How well do first-principles methods describe MgNH (P6/m)?

Volume. Measurements give 11.87 Å³/atom (300 K, diffraction). Calculations give 11.82 Å³/atom with r²SCAN.